BeAlBO4 in Pnma by r2SCAN => bulk modulus 246 GPa
Pb3TiO5 in P21 by r²SCAN+rVV10 => bulk modulus 31 GPa
η-TiNi₃ by r2SCAN => bulk modulus 214 GPa
Y₂Cr₃Ge in C2, no. 5 by r2SCAN => bulk modulus 71 GPa
Ti₁₁B₁₈C₂ in P6̄m2, no. 187 by r2SCAN => bulk modulus 259 GPa
Co2Mo5N8 in P2/m by r2SCAN => bulk modulus 275 GPa
LiMn₂O₄ in P4̄m2, no. 115 by r²SCAN+U => bulk modulus 126 GPa; vs measured: LiMn2O4 (cubic spinel, Fd-3m): bulk modulus = 119 GPa (powder, 300 K, high-pressure synchrotron XRD)
Co₂Pt₃ in P4₁32, no. 213 by r2SCAN => bulk modulus 234 GPa
Y₂Fe₃Ru in R3̄m, no. 166 by r2SCAN => bulk modulus 114 GPa
La2NiMnO6 in C2 by r²SCAN+U => bulk modulus 174 GPa
ScZr₂Be₃Si₃ in P6̄2m, no. 189 by r2SCAN => bulk modulus 130 GPa
Mg₆FeRu₃ in R32, no. 155 by r2SCAN => bulk modulus 96 GPa
NdCrO3 in Pnma by r2SCAN => bulk modulus 194 GPa
Ba3V2O7 in I4/mmm by r2SCAN => bulk modulus 127 GPa
Na₃SiB₃O₈ in P4̄, no. 81 by r2SCAN => bulk modulus 129 GPa
Hf9Zr5Ge2O32 in P-42m by r2SCAN => bulk modulus 214 GPa
Z phase (CrTaN) by r2SCAN => bulk modulus 267 GPa
KBaFe₃O₆ in P2₁, no. 4 by r²SCAN+U => bulk modulus 61 GPa
CsFeSe2 in C2/c by r²SCAN+rVV10 => bulk modulus 26 GPa
La3RuPb in Cmcm by r2SCAN => bulk modulus 44 GPa
Ba4Bi2O in I4mm by r²SCAN+rVV10 => bulk modulus 34 GPa
TiV₂O₆ in P2₁/m, no. 11 by r2SCAN => bulk modulus 204 GPa
CuSiO₃ in Pmma, no. 51 by r²SCAN+U => bulk modulus 50 GPa
Mn₂Hf(CN₂)N₂ in P2/c, no. 13 by r2SCAN => bulk modulus 159 GPa